Computed values

GaAlO₃ (Pna2₁, #33) / HSE06 / calculated bandgap energy: 5.47 eV [experimental value: GaAlO3 (alloy, R-3c): band gap = 6.45 eV (film, XPS energy-loss onset)]
Al₄SiC₄ (P6₃mc, #186) / HSE06 / calculated bandgap energy: 1.93 eV [experimental value: band gap = 2.5 eV (hexagonal wurtzite-type Al4SiC4, phase modulated spectroscopic ellipsometry)]
KAg₂SbS₄ (I-42m, #121) / DD-RSH-CAM with spin-orbit coupling / calculated bandgap energy: 1.86 eV
Ca₃₆N₁₁HTe₁₈ (C2, #5) / HSEsol / calculated bandgap energy: 0.87 eV
kyawthuite (BiSbO₄) (C2/c, #15) / r2SCAN / calculated bandgap energy: 3.33 eV
LiBiTiO4 (P2/c) / HSE06 / calculated bandgap energy: 3.57 eV
AlSbO₄ (I4₁md, #109) / r2SCAN / calculated bandgap energy: 2.35 eV
AgGa₇Ti₈O₂₈ (P1, #1) / HSE06 / calculated bandgap energy: 2.33 eV
Cs₂Yb₆Au₂SnSb₃ (P4mm, #99) / r2SCAN+rVV10 / calculated bandgap energy: 0.00 eV
Ba₂S (P-3m1, #164) / r2SCAN / calculated bandgap energy: 0.00 eV
Cs₁₆Ag₇Bi₈RhCl₄₈ (Fm-3m, #225) / HSEsol / calculated bandgap energy: 2.14 eV
Na₂Pb₂TeSe₂ (R-3m, #166) / HSE06 with spin-orbit coupling / calculated bandgap energy: 1.13 eV